Task: estimate the LAK result for Ba2YInSe5 [Cmc2_1, no. 36].
Answer: calculated band gap 1.88 eV
In experiments on it, the band gap is 2.31 eV (powder, diffuse reflectance).

Task: estimate the RPBE result for CsLu7Se11 [Cmce, no. 64].
Answer: formation energy -1.74 eV per atom

Q: What does r2SCANh give for Sr2SnS3F2 [Pnma, no. 62]?
A: The calculated least direct gap is 3.23 eV.

Task: estimate the r2SCAN+D3 result for Heusler Co2MnSn.
Answer: formation energy -0.17 eV per atom
In experiments on it, the formation enthalpy is -62.5 kJ/mol (give or take 0.029, at 298 K, by direct synthesis calorimetry).

Task: estimate the HSE06 hybrid DFT result for Rb2TeI6 (rubidium hexaiodotellurate) [Fm-3m, no. 225].
Answer: calculated band gap 1.99 eV
When Rb2TeI6 (P4/mnc) is measured, the optical gap is 1.43 eV (optical).

Task: estimate the MS2 result for Ba2Cu3O4Cl2 [I4/mmm, no. 139].
Answer: formation energy -1.65 eV per atom

Task: estimate the PBE+U result for double perovskite tricalcium tungstate.
Answer: formation energy -2.98 eV per atom
In the lab, it shows a formation enthalpy of -2930 kJ/mol (298 K, thermochemical tables).

Q: What does B3LYP give for AgBiP2S6 [P-1] (on the r2SCAN+rVV10 structure) (remark: it relaxed far from the starting structure)?
A: The calculated least direct gap is 2.55 eV.
As measured, it has a band gap of 1.7 eV (powder, 295 K, diffuse reflectance).

Q: What does rev-vdW-DF2 give for Cu6Sn5 [C2/c, no. 15]?
A: The formation energy is -0.03 eV per atom.
In experiments on Cu6Sn5 (C2/c), the formation enthalpy is -77.4 kJ/mol (η', 298 K).

Q: What does r2SCAN+U+rVV10 give for tolbachite (copper(II) chloride) [C2/m, no. 12]?
A: The formation energy is -0.75 eV per atom.
Measurements on CuCl2 (C2/m) find a formation enthalpy of -216 kJ/mol, or -0.746 eV/atom (monoclinic).

Q: What does DFT-LDA give for kosmochlor (NaCrSi2O6)?
A: The lattice constant a is 9.501 Å, the lattice constant b is 8.573 Å, the lattice constant c is 5.211 Å and the cell angle β is 107.63 degrees.
Experimentally, it has a = 9.579, b = 8.722, c = 5.267 Å (single crystal, 297 K, single-crystal X-ray diffraction, on the paper's own axes).

Q: What does PBE+U give for pyrite-type NiS2 [Pa-3] (remark: in its own antiferromagnetic order)?
A: The magnetic moment is 0.00 μB per atom.